First-principles data

Within hybrid DFT (HSE06), the titanium palladium silicide TiPd5Si (P4/mmm, tetragonal) is found to have a calculated bandgap energy of 0.00 eV.
Within DFT (r2SCAN), Ba3GeO5 (I4/mcm) is found to have a calculated bandgap energy of 3.64 eV.
Within hybrid DFT (HSE06), Cs2CdPdCl6 (I4/mmm) is found to have a calculated bandgap energy of 1.83 eV.
Within hybrid DFT (HSE06), HgAs2S4 (C2/m, monoclinic) is found to have a calculated bandgap energy of 1.98 eV.
the potassium neptunium iodide K2NpI6 (R-3, rhombohedral) was studied in hybrid DFT (HSE06), where its calculated bandgap energy equals 2.38 eV.
TlPuGe2Br8 (P-1, triclinic) was studied in hybrid DFT (HSE06), where its calculated bandgap energy equals 2.70 eV.
In the lab, ZrSe2 (1T, P-3m1) shows a band gap of 1.2 eV. Within hybrid DFT (HSE06), ZrSe2 (P63mc) is found to have a calculated bandgap energy of 1.10 eV.
In the lab, Sb2Se2S (alloy, Pnma) shows a band gap of 1.25 eV (nanostructure, optical absorption). Sb2Se2S (R3m) was studied in hybrid DFT (HSE06), where its calculated bandgap energy equals 0.69 eV.
Sc3MgN (P2/m) was studied in DFT (r2SCAN), where its calculated bandgap energy equals 0.00 eV.
Within hybrid DFT (HSE06), Rb(UO2)2(C2O4)2(OH)·2H2O (P21/m, monoclinic) is found to have a calculated bandgap energy of 4.43 eV.
K2Pb(BO3)2 (R-3m, rhombohedral) was studied in DFT (r2SCAN), where its calculated bandgap energy equals 0.93 eV.
Ba3SbO6 (P21/c, monoclinic) was studied in hybrid DFT (HSE06), where its calculated bandgap energy equals 0.29 eV.